rhombohedral In2CS in R3m, neutral C vacancy (VC), 28-atom cell, from the pure elements / MACE-MPA-0 (machine-learned potential) / E_form -1.91 eV
monoclinic In2Ga3AlN6 in Cm, Ge-on-In substitution (GeIn) (site 2 of 2), 1 in 6 / BLYP (remark: doubtful: it includes the strain energy of another functional's geometry) / substitution energy E_sub 0.71 eV
cubic ScCoTe in F-43m, (110)-oriented surface, 10.7 Å film / PBE / ionization potential 3.53 eV
CoNiSi4 in R-3m, neutral Si-on-Co antisite, 24-atom cell, from the pure elements / MACE-MPA-0 (machine-learned potential) / E_form 3.43 eV
hexagonal ordered Ta0.5Nb0.5N in P-6m2, neutral Nb on the Ta site (NbTa), 48-atom cell / TPSS / D(E) averaged from about 0.4 eV below to about 0.4 eV above EF 0.181 states/eV per atom
trigonal ZrSSe in P-3m1, sheet, 3 layers / PBE+D3(BJ) / cleaving energy 0.47 J m⁻²
CdSe, (110) film, about 8 Å thick / r2SCAN / electron affinity χ 4.83 eV
IrNiSi2 in Pmm2 / RPBE / D(E) averaged from about 0.2 eV below to about 0.2 eV above EF 0.285 states/eV per atom / avg. Fermi velocity vF 5.404 10⁵ m/s
orthorhombic ordered GeTe0.5Se0.5 in Pmc21 / rev-vdW-DF2 / formation energy -0.14 eV atom⁻¹
trigonal Zr4Al2CN in P-3m1, B-on-C substitution (BC), 1 in 4 / MACE-MPA-0 (machine-learned potential) / substitution energy E_sub 0.98 eV
zircon-type HfSiO4, (110)-oriented surface, 4.7 Å film / PBE0@PBE / ionization potential 9.50 eV
Sb3AsTa4O16 in P2 / PBE / formation energy -2.19 eV atom⁻¹
AlGa5Se5S, sheet / PBE0@PBE (remark: doubtful) / electron affinity χ 3.00 eV
tetragonal GaAl2 in I4/mmm / PBE+D2 / D(E) averaged from about 0.2 eV below to about 0.2 eV above EF 0.420 states/eV per atom
hexagonal Pt2Sn3 in P63/mmc, (0001)-oriented surface, 6.5 Å film / PBE (remark: doubtful: it includes the strain energy of another functional's geometry) / surface energy γ 0.69 J m⁻²
trigonal Al5GaAs6 in P31m, (10-10)-oriented surface, 18.2 Å film / PBE / ionization potential 5.21 eV
wurtzite LiF in P63mc, S substituting for F, 1 in 18 / PBEsol / substitution energy E_sub 6.49 eV
FeB-type YNi / PBEsol / a 7.044 Å / lattice parameter b 4.068 Å / c lattice constant 5.393 Å / crystallographic density Dx 6.343 g/cm^3 / mean nearest-neighbour distance 2.655 Å / shortest interatomic contact 2.478 Å [experiment: a = 7.12 Å (single crystal, single-crystal rotation and Weissenberg X-ray photographs, on the paper's own axes)]
monoclinic Ge3Si11 in Cm, Bi-on-Ge substitution (BiGe) (site 2 of 3), 1 in 6 / LDA / theoretical highest occupied to lowest unoccupied eigenvalue gap 0.000 eV
C14 ZrAl2 in P63/mmc, (10-10) surface, 4.6 Å film / r2SCAN / surface energy γ 1.77 J m⁻²
hexagonal HfReSi in P-62m / PBEsol / mean atomic volume 15.5 Å³ per atom
InGaNAs in P3m1 / MACE-MPA-0 (machine-learned potential) / Hill shear modulus 29.82 GPa / Young's modulus (Voigt–Reuss–Hill average) 78.67 GPa / elastic modulus C11 123.3 GPa / elastic modulus C12 57.93 GPa / elastic modulus C13 44.47 GPa / elastic modulus C33 114.3 GPa
orthorhombic ordered Ta0.5Nb0.5P in Pmm2, S-on-P substitution (SP) (next to 2 Nb and 4 Ta), 25% S / r2SCAN (remark: doubtful: the average over energy may be far from the value at the Fermi level itself, and can even change the other way) / D(E) averaged from about 0.4 eV below to about 0.4 eV above EF 0.288 states/eV per atom
tetragonal Hf4N3 in I4/mmm / r2SCAN / mean atomic volume 13.2 Å³ per atom
hexagonal TaMoS2Te2 in P-6m2 / PBE+D3(BJ) / D(E) averaged from about 0.4 eV below to about 0.4 eV above EF 0.521 states/eV per atom
rhombohedral CuInSe2 in R3m / PBE / D(E) averaged from about 0.4 eV below to about 0.4 eV above EF 0.147 states/eV per atom
triclinic SiO2 in P1, P-on-O substitution (PO) (site 6 of 8), 1 in 16 / r2SCAN (remark: doubtful: it includes the strain energy of another functional's geometry) / substitution energy E_sub 5.80 eV
orthorhombic TaWMo in Amm2, (010)-oriented surface, 6.8 Å film / EAM (force field) / surface energy γ 2.25 J m⁻²
Hf3Ti5N4 in Amm2 / PBEsol / mean atomic volume 13.2 Å³ per atom
monoclinic MgZn2SeTe2 in Cm, Cl-on-Se substitution (ClSe) (next to 1 Mg and 3 Zn), 25% Cl / LDA (remark: doubtful: the cells may differ in a second way, such as a distortion that only some of them made, so their differences needn't come from the stated change) / theoretical widest gap in the density of states around EF 0.826 eV
tetragonal ordered Ta0.5Nb0.5Te4 in P422 / PET-OMat-S (machine-learned potential) / mean atomic volume 30.0 Å³ per atom
YIr2Si2 in I4/mmm / PBE / theoretical band gap 0.00 eV [experiment: YIr2Si2 (P4/nmm): band gap = 0 eV (a metal, no gap)]